crystal, symmetry, case, observed, functional, average volume per atom [Å³/atom]
Ge2Sn3S7Se3, P3m1, -, -, HSE06+D3(BJ), 21.4
Ga7P2Bi4Sb, R3m, -, -, DFT-PBEsol, 27.7
MgIr4Zn2Ga, P4/mmm, -, -, DFT-r2SCAN, 13.8
Hf2Mo, P4/mmm, -, -, MACE-MPA-0 (machine-learned potential), 19.9
Sr2Zn4AlInSi2, C2, -, -, OFR2, 19.9
intermetallic AgCu2Zn4, I4/mmm, -, -, DFT-PBEsol, 13.8
magnesium lanthanum nickel phosphide (MgLaNi2P2), P-3m1, (11-20) plane strained biaxially by -0.5%, -, MACE-MPA-0 (machine-learned potential), 16.4
elemental fluorine, Fmmm, -, -, PBEsol+D3, 15.3
dilead trioxide, P2_1/c, uniaxial strain ∥ [100]: +1%, unstrained Pb2O3 (P21/c): volume = 15.28 Å³/atom (diffraction), SevenNet-l3i5 (machine-learned potential), 16.4
vanadium nitride (V3N), P6_322, -, -, optB86b-vdW, 11.3
Al2AsSb, P-4m2, (001) plane strained biaxially by +2.4%, -, r2SCANh, 26.5
intermetallic Ni7Ag, Fm-3m, -, -, MACE-MPA-0 (machine-learned potential), 11.8